MgZr<sub>2</sub>N (R-3m) / DFT (r2SCAN) (remark: without LO-TO splitting) / highest Γ-point phonon frequency: 508 cm-1
SrTi(PO<sub>4</sub>)<sub>2</sub> (C2/m) / DFT (r2SCAN) (remark: without LO-TO splitting) / highest Γ-point phonon frequency: 1196 cm-1
HgIn2S4 (Fd-3m) / DFT (r2SCAN) (remark: without LO-TO splitting) / highest Γ-point phonon frequency: 351 cm-1
LiInSe<sub>2</sub> (Pna2<sub>1</sub>) / r2SCAN+rVV10 (remark: without LO-TO splitting) / highest Γ-point phonon frequency: 358 cm-1
Sr<sub>3</sub>Al<sub>2</sub>SnO<sub>9</sub> (P-3m1) / DFT (r2SCAN) (remark: without LO-TO splitting) / highest Γ-point phonon frequency: 778 cm-1
KBaFeO3 (Cmce) / r2SCAN+U (remark: without LO-TO splitting) / highest Γ-point phonon frequency: 781 cm-1
monoclinic K<sub>1.5</sub>Na<sub>0.5</sub>CrO<sub>4</sub> / DFT (r2SCAN) (remark: without LO-TO splitting) / highest Γ-point phonon frequency: 1020 cm-1; vs observed: K1.5Na0.5CrO4 (P-3m1): highest zone-centre phonon 943.5 cm⁻¹ (powder, 297 K, infrared absorption)
NbP<sub>2</sub> (C2/m) / DFT (r2SCAN) (remark: without LO-TO splitting) / highest Γ-point phonon frequency: 439 cm-1
Ba<sub>2</sub>CaCr<sub>2</sub>O<sub>6</sub> (I4/mmm) / r2SCAN+U (remark: without LO-TO splitting) / highest Γ-point phonon frequency: 615 cm-1
BaCu2Te2 (I4/mmm) / r2SCAN+rVV10 (remark: has imaginary modes; without LO-TO splitting) / highest Γ-point phonon frequency: 143 cm-1
K<sub>6</sub>MnTe<sub>4</sub> (P6<sub>3</sub>mc) / r2SCAN+rVV10 (remark: without LO-TO splitting) / highest Γ-point phonon frequency: 182 cm-1
Cs<sub>3</sub>Sr<sub>2</sub>PaS<sub>6</sub> (C2/m) / r2SCAN+rVV10 (remark: without LO-TO splitting) / highest Γ-point phonon frequency: 320 cm-1
Na<sub>2</sub>MnP<sub>2</sub>O<sub>7</sub> (P-1) / r2SCAN+U (remark: without LO-TO splitting) / highest Γ-point phonon frequency: 1199 cm-1
BaCa<sub>2</sub>Te<sub>3</sub> (P-3m1) / r2SCAN+rVV10 (remark: without LO-TO splitting) / highest Γ-point phonon frequency: 214 cm-1
KCuC<sub>2</sub> (P4<sub>2</sub>/mmc) / DFT (r2SCAN) (remark: without LO-TO splitting) / highest Γ-point phonon frequency: 2001 cm-1; vs observed: highest zone-centre phonon 1959 cm⁻¹ (powder, Raman)
M-SbOF / r2SCAN+rVV10 (remark: without LO-TO splitting) / highest Γ-point phonon frequency: 723 cm-1
SmOCl (P4/nmm) / DFT (r2SCAN) (remark: without LO-TO splitting) / highest Γ-point phonon frequency: 501 cm-1
CaSi(PO<sub>4</sub>)<sub>2</sub> (C2/m) / DFT (r2SCAN) (remark: without LO-TO splitting) / highest Γ-point phonon frequency: 1235 cm-1
TiSn2O4 (P42/mbc) / DFT (r2SCAN) (remark: without LO-TO splitting) / highest Γ-point phonon frequency: 653 cm-1
Sr<sub>3</sub>Al<sub>3</sub>Ge<sub>2</sub>SbO<sub>14</sub> (P321) / DFT (r2SCAN) (remark: without LO-TO splitting) / highest Γ-point phonon frequency: 879 cm-1
GdCoGa<sub>2</sub> (Cmmm) / DFT (r2SCAN) (remark: without LO-TO splitting) / highest Γ-point phonon frequency: 278 cm-1
ordered Cs<sub>0.75</sub>Na<sub>0.25</sub>Pb (Cmcm) / DFT (r2SCAN) (remark: without LO-TO splitting) / highest Γ-point phonon frequency: 189 cm-1
SrSn4Se5 (Immm) / r2SCAN+rVV10 (remark: has imaginary modes; without LO-TO splitting) / highest Γ-point phonon frequency: 185 cm-1
Sr<sub>2</sub>FeRhO<sub>6</sub> (R-3) / r2SCAN+U (remark: without LO-TO splitting) / highest Γ-point phonon frequency: 733 cm-1